Computed values

| Compound | Space group | System | Functional | Average volume per atom [Å³ per atom] | measured |
|---|---|---|---|---|---|
| Sr6In2GaSi3 | C2 | - | DFT-PBEsol | 30.1 | - |
| SnSb4Te7 | P-3m1, #164 | - | r2SCAN+rVV10 | 32.6 | - |
| Cu2CdSnSSe3 | Cm, #8 | +3% uniaxial strain parallel to [010] | HISS | 23.9 | - |
| SrAg2Se2 | I4/mmm, #139 | - | DFT (r2SCAN) | 23.6 | - |
| Ag3NO3Se | R3c, #161 | - | MACE-MPA-0 (machine-learned potential) | 15.8 | - |
| Mg2HgZnS4 | P3m1, #156 | at p = 1 GPa | DFT (LDA) | 21.7 | - |
| InGa2B2N5 | R3m, #160 | at p = 1.5 GPa | HISS | 9.6 | - |
| stannite Cu2CdSnS4 | I-42m | - | DFT (r2SCAN) | 21.2 | - |
| dicobalt carbide | Pnnm, #58 | - | DFT-PBEsol | 8.8 | volume = 9.38 Å³/atom (diffraction) |
| TiTa3Nb2N6 | R32, #155 | - | DFT (r2SCAN) | 10.4 | - |
| CsRbZnTe | F-43m, #216 | - | DFT (r2SCAN) | 42.7 | - |
| MgTiN2 | R-3m | - | hybrid DFT (HSE06) | 9.7 | - |
| ordered In0.5Al0.5P | P3m1, #156 | biaxially strained by +1.5% in the (0001) plane | GFN1-xTB (tight binding) | 24.3 | - |
| TaNi2Al | Fm-3m | -0.5% biaxial strain in the (001) plane | DFT-PBEsol | 12.9 | - |
| Ru7Al | Fm-3m, #225 | - | PET-OMat-S (machine-learned potential) | 13.9 | - |
| TaNb2Cr2Mo | Cmmm, #65 | biaxially strained by -1.2% in the (010) plane | DFT (LDA) | 14.6 | - |
| HfSnS4 | P3m1, #156 | biaxially strained by -1.5% in the (0001) plane | vdW-DF-C09 | 21.8 | - |
| beta-Al2TiO5 | Cmcm | - | DFT-PBEsol | 10.2 | - |
| VTa2 | P-3m1, #164 | - | DFT (r2SCAN) | 16.6 | - |
| Ti5NbN6 | P-3m1, #164 | - | r2SCAN+SOC | 9.7 | - |
| MgAg2GeSe4 | I-4 | - | PET-MAD-S 1.6 (machine-learned potential) | 25.8 | - |
| gallium(III) telluride | Cc, #9 | - | DFT-PBEsol | 30.6 | - |
| YMn2In | R3m | - | MACE-MPA-0 (machine-learned potential) | 20.1 | - |
| SnGe5Se5Te | P3m1, #156 | - | DFT-PBEsol | 23.3 | - |